Q: What does r²SCAN+U give for NiCrO3 (space group R3c)?
A: The volume is 9.4 Å³ per atom.

Q: What does r²SCAN+U+rVV10 give for KFeO2 (space group P212121)?
A: The volume is 15.3 Å³ per atom.
When KFeO2 (Pbca) is measured, the volume is 15.55 Å³/atom (diffraction).

Q: What does HSE06 hybrid DFT give for La2PdPtBi2 (space group P-4m2)?
A: The volume is 27.5 Å³ per atom.

Task: estimate the r2SCAN meta-GGA result for Fe2IrH (space group P-3m1).
Answer: volume 10.1 Å³ per atom

Q: What does r2SCAN meta-GGA give for ErYCl6 (space group P-3)?
A: The volume is 24.4 Å³ per atom.

Q: What does DFT (PBE) give for famatinite Cu3SbS4 (space group I-42m)?
A: The volume is 20.0 Å³ per atom.
Measurements on it find a volume of 19.55 Å³/atom (diffraction).

Task: estimate the HSEsol result for LiGaGeS4 (space group I-4).
Answer: volume 21.3 Å³ per atom

Task: estimate the r²SCAN+U result for MnPO4 (space group C2/c).
Answer: volume 11.0 Å³ per atom

Q: What does r2SCAN meta-GGA give for Rb2Li3AlO4 (space group Ibam)?
A: The volume is 13.2 Å³ per atom.

Task: estimate the r2SCAN meta-GGA result for LiLaSe2 (space group R-3m).
Answer: volume 26.1 Å³ per atom

Task: estimate the r²SCAN+U result for CrCl2 (space group Pnnm).
Answer: volume 23.5 Å³ per atom
When it is measured, the volume is 23.00 Å³/atom (diffraction).

Q: What does r²SCAN+U give for Ni3TeO6 (space group C2)?
A: The volume is 11.3 Å³ per atom.
In the lab, Ni3TeO6 (R3) shows a volume of 10.37 Å³/atom (292 K, diffraction).

Task: estimate the r2SCAN meta-GGA result for CaPt4Zn2 (space group I4/mmm).
Answer: volume 16.6 Å³ per atom

Task: estimate the r2SCAN meta-GGA result for Na2GeIrO6 (space group R3).
Answer: volume 11.9 Å³ per atom

Q: What does r²SCAN+U give for Ca2TiVO6 (space group P21/c)?
A: The volume is 11.0 Å³ per atom.

Q: What does r2SCAN meta-GGA give for LiCrF4 (space group Cmmm)?
A: The volume is 10.6 Å³ per atom.

Task: estimate the r²SCAN+U result for LiNiAsO4 (space group Imma).
Answer: volume 9.6 Å³ per atom

Task: estimate the r2SCAN meta-GGA result for LiSc2Rh5B2 (space group P4/mmm).
Answer: volume 13.6 Å³ per atom

Task: estimate the r2SCAN meta-GGA result for SrZnGe (space group P-6m2).
Answer: volume 24.6 Å³ per atom

Task: estimate the DFT (PBE) result for Pb2S4O6(SO4) (space group C2).
Answer: volume 17.4 Å³ per atom

Q: What does vdW-DF3-opt2 give for LiDyS2 (space group R-3m)?
A: The volume is 19.8 Å³ per atom.

Task: estimate the DFT (PBE) result for RuAl2 (space group P6422).
Answer: volume 14.1 Å³ per atom

Task: estimate the r²SCAN+U result for FeNbF6 (space group P-1).
Answer: volume 14.3 Å³ per atom
In experiments on it, the volume is 14.43 Å³/atom (diffraction).

Task: estimate the r2SCAN meta-GGA result for ordered K0.5Na0.5BH4 (space group R-3m).
Answer: volume 10.2 Å³ per atom